First-principles data

GGA-PBEsol gives the lanthanum palladium copper antimonide La2PdCuSb4 (space group P-4m2) (+3% biaxial strain in the (001) plane) a volume per atom of 25.1 Å³ per atom.

Experiment gives unstrained LuF3 (Pnma) a static permittivity of 9.629 (along b, 295 K, polarized infrared reflectance). GGA-PBE gives lutetium fluoride (space group P-3m1) (+2.4% biaxial strain in the (0001) plane, other dimensions held) a static dielectric constant κ of 16.3.

Experiment gives GdScO3 (Pnma) a highest zone-centre phonon of 669 cm⁻¹ (single crystal, polarized Raman scattering at room temperature). GGA-PBE predicts that gadolinium scandate (space group P3m1) (remark: without LO-TO splitting) has a highest-frequency Γ mode without LO–TO splitting of 546 cm⁻¹.

r²SCAN predicts that Cs2Ge2Cl3Br3 (space group Cm) has a volume per atom of 34.3 Å³ per atom.

PBE+D3(BJ) gives AlLiNCl (space group R3m) a density of 2.903 g/cm³, a nearest-neighbor distance averaged over all atoms of 2.131 Å, a cell parameter a of 3.112 Å, a c-axis length of 17.06 Å and a mean distance between the aluminum site and the 3 closest atoms of 1.896 Å.

r²SCAN gives Mo2CuNiAl8 (space group P4/mmm) (-1.2% biaxial strain in the (100) plane) a theoretical bandgap of 0.00 eV.

PET-OMat-S (machine-learned potential) gives FeSi-type RuSi (space group P213) (+1.5% uniaxial strain along [111]) a volume per atom of 13.4 Å³ per atom.

PET-OMat-S (machine-learned potential) predicts that FeLiC2O6 (space group R32) has a volume per atom of 10.1 Å³ per atom.

In the lab, NiMn (P4/mmm) shows a volume of 11.89 Å³/atom (diffraction). rev-vdW-DF2 gives the Ni-Mn compound NiMn (space group Amm2) a volume per atom of 11.0 Å³ per atom.

GGA-PBEsol predicts that PtSnS2Se2 (space group Pm) (+4.5% biaxial strain in the (001) plane, other dimensions held) has a theoretical bandgap of 0.00 eV.

When AlSb (F-43m) is measured, the Poisson's ratio is 0.268 (isotropic average of measured elastic constants), the Knoop hardness is 4 GPa, the longitudinal speed of sound is 4.85 km/s (298 K), the transverse speed of sound is 2.84 km/s and the Debye temperature is 294 K. GGA-PBE predicts that zincblende aluminum antimonide has a ν (Hill average) of 0.256, a calculated Vickers hardness (empirical relation) of 4.391 GPa, a longitudinal wave speed cL in a polycrystal of 4.644 km s⁻¹, a transverse acoustic velocity vT in polycrystalline form of 2.660 km s⁻¹ and an elastic Debye temperature θD of 283.0 K.

SevenNet-0+D3(BJ) (machine-learned potential) predicts that the hafnium tin oxide HfSn3O8 (space group C222) (-1.5% biaxial strain in the (001) plane) has a volume per atom of 13.8 Å³ per atom.

As measured, unstrained SiC (α, P63mc) has a hole mass of 1 m_e (weighted average). SCAN predicts that 2H-SiC (space group P63mc) (+0.75% shear strain between [1-100] and [0001]) has a hole effective mass (harmonic mean over directions) of 0.688 m_0, a strain energy of 0.332 meV/atom and a shear stress τ of 1.242 GPa.

PET-OMat-S (machine-learned potential) gives the scandium indium oxide ScIn3O6 (space group R3) (+1.5% biaxial strain in the (0001) plane) a strain energy of 5.302 meV/atom and a mean in-plane stress σ∥ (positive = tensile) of 4.269 GPa.

r²SCAN gives the Ta-Ni-Al compound TaNiAl2 (space group I4/mmm) (at 1.5 GPa) an electronic density of states near the Fermi level (within about 0.2 eV) of 0.757 states/eV per atom and a Fermi velocity averaged over the Fermi surface of 2.839 10⁵ m/s.

PBE+U gives FeSr2Ge2O7 (space group P-421m) a total magnetic moment per atom of 0.00 μ_B/atom.

DFT-LDA predicts that the cobalt iron selenide CoFeSe2 (space group P-4m2) has an electronic density of states near the Fermi level (within about 0.2 eV) of 0.487 states/eV per atom and a Fermi velocity averaged over the Fermi surface of 3.466 10⁵ m/s.

r²SCAN predicts that SiGe (space group P-6m2) (-1.6% biaxial strain in the (0001) plane) has a lowest Γ-point phonon frequency excluding acoustic modes (imaginary reported as negative) of 76.92 cm⁻¹.

GGA-PBEsol gives Ge2Si3C5 (space group P3m1) (+3% biaxial strain in the (0001) plane) a strain energy of 31.29 meV/atom and a mean in-plane stress σ∥ (positive = tensile) of 14.41 GPa.

r²SCAN predicts that the mercury zinc sulfide HgZn3S4 (space group P3m1) (+3.38% shear strain between [1-100] and [11-20]) has a conduction-band effective mass of 0.17 m_0.

GGA-PBEsol gives the zirconium titanium nitride ZrTi2N3 (space group Immm) an electronic density of states near the Fermi level (within about 0.2 eV) of 0.424 states/eV per atom.

Experimentally, Mg3As2 (Pn-3m) has a volume of 22.70 Å³/atom (diffraction). GGA-PBEsol gives trigonal magnesium arsenide a volume per atom of 21.0 Å³ per atom.

optB88-vdW predicts that Pb2TiHfO6 (space group Pmm2) has a ΔEf of -2.77 eV atom⁻¹.

optB88-vdW gives Cd4SeTe3 (space group R3m) (+2% biaxial strain in the (10-10) plane) a volume per atom of 35.7 Å³ per atom.

SevenNet-l3i5 (machine-learned potential) gives Pb7S6Se (space group R3m) a volume per atom of 36.6 Å³ per atom.

PET-OMat-S (machine-learned potential) predicts that the cadmium zinc telluride CdZnTe2 (space group R3m) (-3.6% biaxial strain in the (0001) plane, other dimensions held) has a lowest Γ-point phonon frequency excluding acoustic modes (imaginary reported as negative) of 29.52 cm⁻¹.

DFT-LDA predicts that cubic perovskite lead metastannate (space group Pm-3m) (remark: doubtful: it includes the strain energy of another functional's geometry) has a ΔEf of -1.61 eV atom⁻¹.

PET-OMAD-S (machine-learned potential) gives the lithium gold arsenide LiAu2As2 (space group I4/mmm) a ΔEf of -0.05 eV atom⁻¹.

HSE06@PBE gives the rubidium sodium tantalum oxide RbNaTa2O6 (space group P4/mmm) a theoretical bandgap of 3.90 eV.

rev-vdW-DF2 gives InB3N4 (space group Imm2) (at 3 GPa) an electronic density of states near the Fermi level (within about 0.2 eV) of 0.062 states/eV per atom.

Experiment gives Cu2S (P43212) a volume of 15.02 Å³/atom (diffraction). MACE-MPA-0 (machine-learned potential) gives copper(I) sulfide (space group P43212) a volume per atom of 15.0 Å³ per atom.

revPBE gives Sr2HfTiO6 (space group Amm2) (remark: doubtful: it includes the strain energy of another functional's geometry) a ΔEf of -3.28 eV atom⁻¹.